Calculated properties

FeB-type titanium monosilicide, Mg<sub>Si</sub>, 6.25% Mg substitution
functional: optB86b-vdW
N(E) within ~0.4 eV of E<sub>F</sub>: 0.490 states/eV per atom

AlPtHf in P-62m, (10-10) slab, t<sub>film</sub> = 18.4 Å
functional: LDA
work function: 4.28 eV

Y2LuScO6 in P-6m2, (11-20) surface, 3.6 Å film
functional: PBEsol
electron affinity χ: 2.11 eV

Al<sub>2</sub>GaFe<sub>5</sub> in I4/mmm, neutral v<sub>Fe</sub> (next to 4 Al, 2 Fe and 2 Ga), 32-atom supercell, referenced to the pure elements
functional: r²SCAN
remark: doubtful: it relaxed to a cell whose proportions differ from the given one's by over 8%
defect formation enthalpy ΔH<sub>f</sub>: 0.75 eV

ZrScLuO<sub>5</sub> in Cmc2<sub>1</sub>, neutral v<sub>Sc</sub>, 32-atom supercell, referenced to the pure elements
functional: SevenNet-0 (machine-learned potential)
defect formation enthalpy ΔH<sub>f</sub>: 13.47 eV

Al<sub>2</sub>Ru<sub>3</sub>TaTi<sub>4</sub> in P4mm, (110) slab, t<sub>film</sub> = 8.5 Å
functional: BEEF-vdW
work function: 4.54 eV

Zn2PN3 in Cmc21
functional: PBEsol+U
calculated largest E<sub>g</sub> near the Fermi energy: 3.101 eV
calculated highest occupied to lowest unoccupied eigenvalue gap: 3.101 eV
experimental value: band gap = 3.7 eV (powder, diffuse reflectance)

Y6AuSe5 in C2/m, (010) surface, 12.1 Å film
functional: r²SCAN
work function: 2.68 eV

Bi<sub>3</sub>Mg<sub>4</sub>K in R-3m
functional: PET-OMat-S (machine-learned potential)
volume: 33.2 A^3/atom

Ga<sub>2</sub>Co<sub>2</sub>Sr, (100)-oriented slab, approx. thickness 10 Å, Sn instead of the outermost Ga
functional: r²SCAN
remark: doubtful
work function: 3.69 eV

potassium difluorophosphate in Pnma, Ge<sub>P</sub>, 1 of 4 replaced
functional: HSE06
calculated largest E<sub>g</sub> near the Fermi energy: 3.745 eV
calculated highest occupied to lowest unoccupied eigenvalue gap: 2.052 eV
M<sub>tot</sub> per cell: 1 μ_B
largest atomic spin magnetic moment: 0.453 μ_B

VSr<sub>3</sub>Si<sub>2</sub>O<sub>8</sub> in P-3m1, neutral Va<sub>Si</sub>, periodic cell with 42 atoms
functional: r²SCAN
calculated largest E<sub>g</sub> near the Fermi energy: 0.823 eV
calculated highest occupied to lowest unoccupied eigenvalue gap: 0.110 eV

In<sub>2</sub>AlGa<sub>3</sub>Sb<sub>3</sub>As<sub>3</sub> in P1
functional: TASK
calculated band gap: 0.62 eV

Ag<sub>2</sub>Au in I4<sub>1</sub>/amd
functional: r²SCAN
N(E) within ~0.4 eV of E<sub>F</sub>: 0.283 states/eV per atom

CoLaC<sub>2</sub> in Amm2, (010) slab, t<sub>film</sub> = 11.3 Å
functional: r2SCAN+rVV10
work function: 3.21 eV

Na2PbGeSe4 in Cm, neutral Na vacancy, 32-atom cell
functional: r²SCAN
mean radial displacement of the defect's first coordination shell (positive outward): -0.111 Å
max. displacement of host atoms: 0.922 Å

Ga<sub>4</sub>YLaCa<sub>2</sub>Ge<sub>4</sub> in C2/m
functional: r²SCAN
average distance from Ge to its 3 nearest neighbors: 2.506 Å

iridium monoboride in Cmcm, (100) slab, t<sub>film</sub> = 10.1 Å
functional: TASK
N(E) within ~0.2 eV of E<sub>F</sub>: 0.232 states/eV per atom

Al<sub>3</sub>PdZr<sub>2</sub> in P6<sub>3</sub>/mmc, (10-10) slab, t<sub>film</sub> = 9.2 Å
functional: r²SCAN
average distance from each atom to its closest neighbor: 2.723 Å
z<sub>max</sub> − z<sub>min</sub> of the slab's atomic positions: 7.886 Å
shortest interatomic distance: 2.524 Å

Y<sub>8</sub>BTe<sub>4</sub>S<sub>3</sub> in R-3m, neutral v<sub>Y</sub> (3-fold site), 32-atom supercell, referenced to the pure elements
functional: PBEsol
defect formation enthalpy ΔH<sub>f</sub>: 1.93 eV

AuCl₂K in P6₃/mmc, No. 194, (112̄0)-oriented surface, 5.0 Å thick layer
functional: PBEsol
ionization energy: 6.59 eV

Ti2C in I41/amd, Sn substituting for Ti, 1 in 16
functional: rev-vdW-DF2
remark: doubtful: it includes the strain energy of another functional's geometry
substitution energy E<sub>sub</sub>: 2.40 eV

AlCu<sub>2</sub>Co<sub>2</sub> in I4/mmm, (001) slab, t<sub>film</sub> = 7.1 Å
functional: PBEsol
surface energy σ: 1.90 J m⁻²

FeCd<sub>4</sub>OTe<sub>4</sub> in I-4
functional: SCAN+rVV10
remark: doubtful: the run may have ended in a false, metastable or unconverged electronic or spin state
N(E) within ~0.4 eV of E<sub>F</sub>: 0.279 states/eV per atom
spin polarization around the Fermi energy: -92.20 %

RuLaBa<sub>2</sub>S<sub>2</sub>O<sub>4</sub> in I4/mmm
functional: PBEsol
remark: not the ground state; doubtful: the cell and its end members may not have kept one structure
energy of mixing ΔE<sub>mix</sub> (reference states: Ba<sub>2</sub>LaRuO<sub>6</sub> and Ba<sub>2</sub>LaRuS<sub>6</sub>, both in space group Fm-3m): 112.9 meV per atom

Sb<sub>4</sub>SiSe<sub>8</sub> in F-43m
functional: MS2
volume: 29.0 A^3/atom

GaIn<sub>5</sub>P<sub>2</sub>Sb<sub>4</sub> in P1, Sn<sub>In</sub> (site 3 of 5), 1 of 10 replaced
functional: r²SCAN
N(E) within ~0.4 eV of E<sub>F</sub>: 0.164 states/eV per atom

PdTeI in P42/mmc, S substituting for Te, 1 in 8
functional: HSE06
remark: doubtful: the cells may differ in a second way, such as a distortion that only some of them made, so their differences needn't come from the stated change
substitution energy E<sub>sub</sub>: 0.34 eV

ordered Cd<sub>0.625</sub>Zn<sub>0.375</sub>Se in Cm, neutral v<sub>Zn</sub> (site 2 of 3), 32-atom supercell, referenced to the pure elements
functional: PET-MAD-S 1.6 (machine-learned potential)
defect formation enthalpy ΔH<sub>f</sub>: 3.43 eV

tetragonal SnTiO3 in P4mm
functional: PBEsol
orientationally averaged effective hole mass (harmonic average): 0.458 m_e

Zn<sub>5</sub>MnZr<sub>5</sub>Hf in Imm2
functional: PBEsol
N(E) within ~0.4 eV of E<sub>F</sub>: 0.558 states/eV per atom
energy of mixing ΔE<sub>mix</sub> (reference states: Zr<sub>6</sub>MnZn<sub>5</sub> and Hf<sub>6</sub>MnZn<sub>5</sub>, both in space group Immm): -1.483 meV per atom

AlB2-type Zn<sub>2</sub>Sc, (11-20) slab, t<sub>film</sub> = 6.4 Å
functional: PBEsol
surface energy σ: 1.67 J m⁻²